Q: What does PET-MAD-S 1.6 (machine-learned potential) give for Al5GaAs6 in Cm, no. 8?
A: The volume is 23 Å³ per atom.

As measured, unstrained In2Ge2O7 (C2/m) has a volume of 12.73 Å³/atom (300 K, diffraction).
Q: What does DFT (PBEsol) give for thortveitite-type indium germanate (+2.4% uniaxial strain along [001])?
A: The volume is 13 Å³ per atom.

Q: What does DFT (PBEsol) give for Li2TaO2 in P-3m1?
A: The volume is 9 Å³ per atom.

Q: What does DFT (PBEsol) give for Pa3Sb4 in I-43d?
A: The volume is 26 Å³ per atom.

Q: What does rev-vdW-DF2 give for CaPb2I6 in P3m1, no. 156?
A: The volume is 42 Å³ per atom.

Task: estimate the DFT (PBEsol) result for ZrTi4N5 in I4/m (-1% biaxial strain in the (001) plane).
Answer: volume 10 Å³ per atom

Experiment gives unstrained Ru (P63/mmc) a volume of 13.57 Å³/atom (diffraction).
Task: estimate the DFT (PBEsol) result for hcp Ru in P63/mmc (-0.5% biaxial strain in the (0001) plane).
Answer: volume 13 Å³ per atom

Q: What does DFT (PBEsol) give for Ga2Pt4NiRe in R-3m, no. 166?
A: The volume is 14 Å³ per atom.

Task: estimate the PET-OMat-S (machine-learned potential) result for ScLuO3 in P3m1.
Answer: volume 12 Å³ per atom

Q: What does PET-OMAD-S (machine-learned potential) give for In4AsSb3 in P-4m2, no. 115?
A: The volume is 33 Å³ per atom.

Task: estimate the DFT (PBEsol) result for Pb6S5Se in C2/m, no. 12 (+1.5% biaxial strain in the (001) plane).
Answer: volume 27 Å³ per atom

Task: estimate the RPBE result for CdIn2Se4 (cadmium indium selenide) in I-42m, no. 121.
Answer: volume 32 Å³ per atom

When TiC (Fm-3m) is measured, the volume is 10.13 Å³/atom (diffraction).
Q: What does r2SCAN meta-GGA give for rock salt titanium carbide?
A: The volume is 10 Å³ per atom.

Q: What does PET-OMat-S (machine-learned potential) give for CuCs2AsBr6 in P4/mmm, no. 123 (at 6 GPa)?
A: The volume is 27 Å³ per atom.

Task: estimate the GFN1-xTB (tight binding) result for PtWS4 in R3m, no. 160 (remark: doubtful: it relaxed to a cell whose proportions differ from the given one's by over 8%).
Answer: volume 16 Å³ per atom

Q: What does DFT-LDA give for GeSn5N8 in Pm, no. 6?
A: The volume is 15 Å³ per atom.

Experimentally, Rb2PdI6 (Fm-3m) has a volume of 38.87 Å³/atom (diffraction).
Q: What does DFT (PBE) give for Rb2PdI6 (rubidium hexaiodopalladate) in Fm-3m, no. 225?
A: The volume is 42 Å³ per atom.

Task: estimate the DFT (PBE) result for ZrHfCo4Si4 in Cmmm, no. 65 (at 5 GPa).
Answer: volume 13 Å³ per atom

Q: What does DFT-LDA give for Hf2BiKO6 in Fm-3m, no. 225?
A: The volume is 13 Å³ per atom.

Task: estimate the PET-OMat-S (machine-learned potential) result for Pb2CGe in P3m1, no. 156.
Answer: volume 26 Å³ per atom

Task: estimate the GFN1-xTB (tight binding) result for WNbS4 in P-6m2, no. 187.
Answer: volume 17 Å³ per atom

Q: What does PET-OMAD-S (machine-learned potential) give for GaSc5N6 in P-6m2, no. 187?
A: The volume is 13 Å³ per atom.

Q: What does PET-MAD-S 1.6+D3(BJ) (machine-learned potential) give for SnZrS4 in P2/m, no. 10 (at 0.5 GPa)?
A: The volume is 23 Å³ per atom.

In the lab, CuInO2 (R-3m) shows a volume of 13.60 Å³/atom (diffraction).
Q: What does DFT (PBE) give for CuInO2 (copper indium oxide) in Pna21, no. 33?
A: The volume is 18 Å³ per atom.